First-principles data

According to PET-OMat-S+D3(BJ) (machine-learned potential), hafnium zirconium titanium oxide (HfZr2TiO8) (P-42m, no. 111) (-1.5% isotropic strain within the (001) plane) has a cell volume per atom of 10.7 A^3/atom.

According to PBEsol, Ga4Sb3P (P-43m, no. 215) has a cell volume per atom of 26.2 A^3/atom.

At the PBE+D3(BJ) level, Hf3S4Se2 (P-3m1, no. 164) (-1% isotropic strain within the (0001) plane) (remark: without LO-TO splitting) shows a highest optical phonon frequency at Γ of 332 cm-1.

At the revPBE level, Co3NiV8 intermetallic (Pm-3m, no. 221) shows a DOS within ~0.4 eV of E_F of 1.558 states/eV per atom.

At the LDA level, barium iron vanadium oxide (Ba2FeVO6) (P4/mmm, no. 123) shows a cell volume per atom of 11.7 A^3/atom.

At the PBE level, quartz (SiO2) (P3_221, no. 154) (P = 3 GPa) shows a calculated smallest direct gap of 6.152 eV. As measured, SiO2 (P42/mnm) at ambient pressure has an optical gap of 8.75 eV (single crystal, 290 K, optical absorption threshold).

At the PBE+U level, RbCrTe2O8 (P321) shows a cell volume per atom of 19.4 A^3/atom.

At the PBE level, a nanosheet of Zr2Pt2Te3Se5 shows an E_f of -0.69 eV atom⁻¹.

According to PBEsol, cesium thallium fluoride (Cs4TlF5) (C2/m, no. 12) has a B_0 of 36 GPa.

According to PBE, tungsten molybdenum oxide (W2MoO9) (Cmmm, no. 65) (uniaxial [100] strain of -2%) has a lattice parameter a of 7.310 Å, a lattice constant b of 12.95 Å, a cell length c of 3.833 Å, a crystallographic density D_x of 5.562 g cm⁻³, an avg. NN distance r_NN of 1.905 Å and a minimum first-shell coordination distance d_min of Mo of 1.908 Å.

According to PBE, Cd4Ni2Se3Te3 (Pm, no. 6) has a crystallographic density D_x of 5.711 g cm⁻³, an avg. NN distance r_NN of 2.582 Å, a lattice parameter a of 7.509 Å, a lattice constant b of 4.328 Å, a cell length c of 10.62 Å and an interaxial angle β in the conventional cell of 90.43 °.

According to PBE0@PBE, InGa7Se7S (P3m1) (-1% uniaxial strain along [11-20]) has a calculated energy gap of 2.20 eV.

At the SevenNet-0 (machine-learned potential) level, Cu2Pt3 (P-3m1) shows a cell volume per atom of 15.5 A^3/atom.

According to PBEsol, ZrNbTi2Ge2Si6 (C2, no. 5) has a cell volume per atom of 14.9 A^3/atom.

According to SevenNet-0 (machine-learned potential), cadmium mercury zinc sulfide (CdHgZnS3) (P3m1, no. 156) (-3.6% isotropic strain within the (0001) plane) has a lowest zone-centre optic mode frequency (negative when imaginary) of 28.43 cm-1.

At the rev-vdW-DF2 level, a nanosheet of tin telluride (SnTe2) (remark: without LO-TO splitting) shows a highest optical phonon frequency at Γ of 159 cm-1.

According to PET-OMat-S (machine-learned potential), Ge6SSe2Te3 (C2/m) (remark: without LO-TO splitting) has a highest optical phonon frequency at Γ of 171 cm-1.

According to HSEsol, a nanosheet of GeWTe3 (constrained to the GeCrTe3 lattice) (remark: doubtful: the step to a band edge, which was taken from another method's bands, may not hold here) has a calculated energy gap of 0.27 eV.

At the HSE06 level, barium titanium oxide (BaTiO3) (I4/m, no. 87) shows a calculated energy gap of 3.92 eV. When BaTiO3 (P4mm) is measured, the band gap is 3.2 eV.

According to HSE06@PBE, a sheet of Ga2SeS (+4.5% biaxial strain in its plane) has a calculated energy gap of 2.15 eV.

At the PET-MAD-S 1.6 (machine-learned potential) level, iridium oxide (IrO2) (P4_2/mnm, no. 136) (P = 8 GPa) shows a cell volume per atom of 10.3 A^3/atom. Measurements on IrO2 (P42/mnm) at ambient pressure find a volume of 10.68 Å³/atom (diffraction).

At the PBE level, Mg2SnGeO6 (R3, no. 146) shows a conduction-band effective mass of 0.32 m0.

According to PET-OMat-S (machine-learned potential), Fe3CoNi intermetallic (Fmm2, no. 42) (-3.6% isotropic strain within the (100) plane) has a cell volume per atom of 11.3 A^3/atom.

According to PBEsol, CoNi3Cu2Sn6 intermetallic (P-3m1, no. 164) has a DOS within ~0.4 eV of E_F of 0.515 states/eV per atom.